First-principles data

GGA-PBEsol predicts that ordered In0.375Ga0.25Al0.375N in P3m1, trigonal has a volume of 12.5 Å³ per atom.

GFN1-xTB (tight binding) gives ordered MoS0.25Se1.75 in Pm, monoclinic (biaxially strained by +3% in the (001) plane) (remark: doubtful: it relaxed to a cell whose proportions differ from the given one's by over 8%) a volume of 21.0 Å³ per atom.

GGA-PBEsol gives ordered Hf0.5Zr0.25Ti0.25O2 in Pmm2, orthorhombic a volume of 10.6 Å³ per atom.

In experiments on unstrained Si3N4 (P63/m), the volume is 10.40 Å³/atom (295 K, diffraction). GFN1-xTB (tight binding) gives β-Si3N4 (under uniaxial strain of -0.75% in the [0001] direction) a volume of 11.3 Å³ per atom.

SevenNet-l3i5 (machine-learned potential) gives GeSb2S4 in I-4m2, tetragonal a volume of 23.8 Å³ per atom.

CHGNet 0.3.0 (machine-learned potential) gives PbTi2ZrO6 in R32, rhombohedral a volume of 12.2 Å³ per atom.

rev-vdW-DF2 gives 2H-Si0.5Ge0.5 a volume of 22.1 Å³ per atom.

In the lab, unstrained GeO2 (P42/mnm) shows a volume of 9.23 Å³/atom (diffraction). GGA-PBEsol gives GeO2 in C222_1, orthorhombic (biaxially strained by -2% in the (001) plane) a volume of 15.8 Å³ per atom.

Experimentally, unstrained ZnO (P63mc) has a volume of 11.90 Å³/atom (298 K, diffraction). GGA-PBEsol predicts that ZnO in P4_2/mnm, tetragonal (biaxially strained by +1% in the (001) plane) has a volume of 12.5 Å³ per atom.

SevenNet-0 (machine-learned potential) gives ordered K0.5Li0.5TaO3 in R32, rhombohedral (at 2 gigapascals) a volume of 12.2 Å³ per atom.

In the lab, PbTe (Fm-3m) shows a volume of 33.73 Å³/atom (diffraction). PET-OMat-S (machine-learned potential) predicts that rock-salt PbTe has a volume of 35.5 Å³ per atom.

Experiment gives CaCl2 (Pnnm) a volume of 28.09 Å³/atom (diffraction). r²SCAN+rVV10 predicts that CaCl2 in Fm-3m has a volume of 24.7 Å³ per atom.